Calculated properties

At the PET-OMat-S (machine-learned potential) level, PbZnTe2 (R3m) shows a mean atomic volume of 37.8 Å³/atom.

At the PET-MAD-S 1.6 (machine-learned potential) level, TiW (P21/m, monoclinic) (+0.5% biaxial strain in the (001) plane) shows a mean atomic volume of 16.3 Å³/atom.

When GaS (P63/mmc) is measured, the volume is 21.57 Å³/atom (diffraction). According to DFT-LDA, β-gallium monosulfide (P63/mmc, hexagonal) (started as P63/mmc) has a mean atomic volume of 20.8 Å³/atom.

At the DFT (PBE) level, KLaSn2O6 (P4/mmm) shows a mean atomic volume of 13.8 Å³/atom.